Calculated properties

Cl3 In2 Mn2 N3 (space group P-6m2) by PBEsol (remark: doubtful: it includes the strain energy of another functional's geometry) -> formation energy -0.10 eV/atom
rock salt HfN (space group Fm-3m) by PBEsol (remark: doubtful) -> formation energy -1.89 eV/atom; vs experiment: formation enthalpy -88.24 kcal/mol, or -1.913 eV/atom (cubic)
W2Sn2S7Se (space group Cm) by rev-vdW-DF2 -> formation energy -0.42 eV/atom
C2 Hf1 Ta1 (space group P2/m) by MACE-MPA-0 (machine-learned potential) -> formation energy -0.89 eV/atom
monoclinic ZrO2 (space group P2_1/c) by LDA (remark: doubtful: it includes the strain energy of another functional's geometry) -> formation energy -3.84 eV/atom; vs experiment: formation enthalpy -1101 kJ/mol (monoclinic)
IrPtSi2 (space group Pmn21) by r2SCAN+SOC (remark: doubtful: it includes the strain energy of another functional's geometry) -> formation energy -0.75 eV/atom
Si4 Ta3 Zr1 (space group Pmm2) by optB88-vdW (remark: doubtful: it includes the strain energy of another functional's geometry) -> formation energy -0.23 eV/atom
Br1 I1 K2 (space group P4/mmm) by r2SCAN+D4 -> formation energy -1.93 eV/atom
B2 Ga2 N3 P1 (space group P3m1) by PET-OMat-S (machine-learned potential) -> formation energy -0.37 eV/atom
ReO3-type WO3 by r2SCAN (remark: doubtful: it includes the strain energy of another functional's geometry) -> formation energy -2.22 eV/atom; vs experiment: formation enthalpy -843 kJ/mol (ReO3 type)
Al1 Ga1 Sb2 (space group P3m1) by SCAN -> formation energy -0.17 eV/atom
ScGe2InTe5 (space group P3m1) by LAK (remark: doubtful: it includes the strain energy of another functional's geometry) -> formation energy -0.38 eV/atom
Au4 Co2 Fe1 (space group R-3m) by PBE -> formation energy 0.26 eV/atom
Al1 Ga1 In2 O1 S5 (space group Cm) by PBEsol+D3(BJ) (remark: doubtful: it includes the strain energy of another functional's geometry) -> formation energy -0.95 eV/atom
Ge1 Pb3 Sn2 (space group Imm2) by SCAN -> formation energy 0.11 eV/atom
Br1 Cs2 I1 (space group P4/mmm) by RPBE (remark: doubtful: it includes the strain energy of another functional's geometry) -> formation energy -1.63 eV/atom
Bi2 F12 Li1 Na1 (space group R-3m) by SevenNet-0 (machine-learned potential) -> formation energy -2.12 eV/atom
Ge3 Sb4 (space group P6_3/m) by PET-MAD-S 1.6 (machine-learned potential) -> formation energy 0.31 eV/atom
CdHgZn2S4 (space group P3m1) by PW91 -> formation energy -0.57 eV/atom
In2CO (space group P-6m2) by PBEsol -> formation energy -0.10 eV/atom
Cd4 Se1 Te6 Zn3 (space group Cm) by PBEsol -> formation energy -0.41 eV/atom
P2 Zn3 (space group Pn-3m) by LAK (remark: doubtful: it includes the strain energy of another functional's geometry) -> formation energy -0.12 eV/atom; vs experiment: P2 Zn3 (P42/nmc): formation enthalpy -173 kJ/mol (give or take 0.022, from black phosphorus, at 298 K, from electromotive forces of galvanic cells)
Cu2 Ga1 O4 Sc1 (space group P-3m1) by PBEsol -> formation energy -1.88 eV/atom
SnSiC2 (space group R3m) by PET-OMAD-S (machine-learned potential) -> formation energy 0.40 eV/atom
Co1 P1 S3 (space group C2/m) by PBE (remark: doubtful: it includes the strain energy of another functional's geometry) -> formation energy -0.23 eV/atom
Pb3Si3CGe5 (space group P3m1) by PET-OMat-S (machine-learned potential) -> formation energy 0.43 eV/atom
CuInB2C2 (space group P-3m1) by PET-OMat-S (machine-learned potential) -> formation energy 0.30 eV/atom
AuCu5Sn6 (space group P-3m1) by r2SCAN+rVV10 (remark: doubtful: it includes the strain energy of another functional's geometry) -> formation energy -0.05 eV/atom
TaNbO5 (space group P21/m) by PBEsol -> formation energy -2.83 eV/atom
Pt2SSe (space group P-6m2) by MACE-MPA-0 (machine-learned potential) -> formation energy 0.07 eV/atom
Na3V6O13 (space group C2/m) by PBE+U -> formation energy -2.38 eV/atom
Ag3 Cu3 Sn2 (space group Pmm2) by LDA -> formation energy 0.03 eV/atom